Calculated properties

- ZrTe2, sheet, on the lattice of TiTe2: MACE-MPA-0 (machine-learned potential) (remark: without LO-TO splitting) maximum zone-center phonon frequency (no LO-TO splitting) 219 cm^-1
- ZrSiC2 (space group Cm): SevenNet-0 (machine-learned potential) (remark: without LO-TO splitting) maximum zone-center phonon frequency (no LO-TO splitting) 752 cm^-1
- gamma-ZrH: PBE (remark: without LO-TO splitting) maximum zone-center phonon frequency (no LO-TO splitting) 1302 cm^-1
- PbAl2ZrO6 (space group R32): SevenNet-0+D3(BJ) (machine-learned potential) (remark: without LO-TO splitting) maximum zone-center phonon frequency (no LO-TO splitting) 790 cm^-1
- Sc2Cl3Br3 (space group R3): vdW-DF-cx (remark: without LO-TO splitting) maximum zone-center phonon frequency (no LO-TO splitting) 334 cm^-1
- TaHfC2 (space group P4/mmm), at 20 gigapascals: PET-OMAD-S (machine-learned potential) (remark: without LO-TO splitting) maximum zone-center phonon frequency (no LO-TO splitting) 697 cm^-1
- SiGe (space group P-3m1), +1.5% equibiaxial strain in (0001): PBE (remark: without LO-TO splitting) maximum zone-center phonon frequency (no LO-TO splitting) 449 cm^-1; vs observed: Si0.5Ge0.5 (diamond-type random alloy, Fd-3m): highest zone-centre phonon 490 cm⁻¹ (film, 300 K, Raman scattering)
- Ru2SnPb3O9 (space group P4/mmm): MACE-MPA-0 (machine-learned potential) (remark: without LO-TO splitting) maximum zone-center phonon frequency (no LO-TO splitting) 705 cm^-1
- CdO (space group P4_2/mnm): PET-OMAD-S (machine-learned potential) (remark: without LO-TO splitting) maximum zone-center phonon frequency (no LO-TO splitting) 476 cm^-1; vs observed: CdO (rocksalt, Fm-3m): highest zone-centre phonon 262 cm⁻¹ (infrared measurements)
- Pb2W (space group P6_222): MACE-MPA-0 (machine-learned potential) (remark: without LO-TO splitting) maximum zone-center phonon frequency (no LO-TO splitting) 126 cm^-1
- NbTaSc2O8 (space group I-4): MACE-MPA-0+D3(BJ) (machine-learned potential) (remark: without LO-TO splitting) maximum zone-center phonon frequency (no LO-TO splitting) 777 cm^-1
- GeSi5 (space group Pmma), at 1.5 gigapascals: r2SCAN (remark: without LO-TO splitting) maximum zone-center phonon frequency (no LO-TO splitting) 516 cm^-1